Simulation summary

Compound	Symmetry	Method	Remark	Volume [Å³/atom]	experiment
monoclinic bismuth(III) oxide	-	LDA	-	16	volume = 16.47 Å³/atom (diffraction)
barium copper sulfur fluoride	P4/nmm, no. 129	GGA-PBEsol	-	18	-
L12 ErPt$_{3}$	-	vdW-DF3-opt2	-	17	volume = 16.63 Å³/atom (diffraction)
hcp Co	P63/mmc	revTPSS	-	10	volume = 11.08 Å³/atom (diffraction)
MgZn2-type GdRu$_{2}$	-	LAK	-	19	-
paramelaconite (Cu$_{4}$O$_{3}$)	-	optB86b-vdW	-	12	volume = 12.09 Å³/atom (diffraction)
iridium(IV) sulfide	Pnma, no. 62	rev-vdW-DF2	-	17	volume = 16.54 Å³/atom (diffraction)
BaEu$_{2}$ZnO$_{5}$	Pnma, no. 62	r2SCANh	-	14	volume = 14.48 Å³/atom (diffraction)
Cs$_{2}$CdSn$_{3}$Se$_{8}$	P2$_{1}$2$_{1}$2$_{1}$, no. 19	vdW-DF2	-	38	volume = 33.44 Å³/atom (293 K, diffraction)
europium diselenide	I4/mcm, no. 140	HSE06+D3	-	25	-
Ta4AlC3	P63/mmc	r²SCAN	-	13	volume = 12.64 Å³/atom (293 K, diffraction)
Nb$_{4}$AlC$_{3}$ MAX phase	-	optB88-vdW	-	13	-
D022 titanium trialuminide	I4/mmm, no. 139	MS2	-	16	-
L21 Rh$_{2}$CuSn	-	LDA	-	14	volume = 14.51 Å³/atom (diffraction)
A-type Pr2O3	P-3m1	HSE	-	16	Pr2O3 (P321): volume = 15.40 Å³/atom (diffraction)
szomolnokite (FeSO$_{4}$·H$_{2}$O)	C2/c, no. 15	GGA-PBE	-	11	volume = 10.12 Å³/atom (298 K, diffraction)
cuprostibite (dicopper antimonide)	-	revPBE+D3	-	15	volume = 16.28 Å³/atom (diffraction)
green phase BaYb$_{2}$CuO$_{5}$	-	r2SCAN+rVV10	-	13	volume = 13.28 Å³/atom (diffraction)
SrSn$_{2}$Se$_{4}$	Fdd2, no. 43	r²SCAN	it relaxed far from the starting structure	31	volume = 28.99 Å³/atom (293 K, diffraction)
rocksalt rubidium bromide	-	PBEsol, at 300 K with vibrations, on the crystal relaxed again in that	-	42	volume = 40.65 Å³/atom (diffraction)
C15 ScNi$_{2}$	-	BLYP	-	14	volume = 13.72 Å³/atom (diffraction)
LaCOB	Cm, no. 8	revPBE+D3	-	13	volume = 13.01 Å³/atom (diffraction)
β-iron(II) sulfate	-	GGA-PBE	-	12	volume = 11.81 Å³/atom (293 K, diffraction)
rhombohedral potassium iodate	-	B3LYP	-	19	KIO3 (P1): volume = 17.78 Å³/atom (diffraction)
claudetite (arsenic(III) oxide)	-	r²SCAN	-	16	volume = 15.30 Å³/atom (diffraction)
Rb2Zn3(SeO3)4	P21/c	vdW-DF3-opt2	-	17	volume = 17.32 Å³/atom (293 K, diffraction)
tungsten violet oxide	P2/m, no. 10	rev-vdW-DF2	-	13	volume = 13.16 Å³/atom (diffraction)
Mn$_{3}$Sn	P6$_{3}$/mmc, no. 194	r2SCAN+D4	-	16	volume = 15.77 Å³/atom (diffraction)
cubic perovskite barium iridate	-	r2SCANh	-	13	volume = 13.79 Å³/atom (diffraction)
FeSi-type osmium monosilicide	P2$_{1}$3, no. 198	vdW-DF3-opt2	-	14	volume = 13.22 Å³/atom (diffraction)
YAu$_{2}$	I4/mmm, no. 139	HSEsol	-	20	-
praseodymium arsenide	Fm$\bar{3}$m, no. 225	GGA-PBEsol	-	27	volume = 26.96 Å³/atom (diffraction)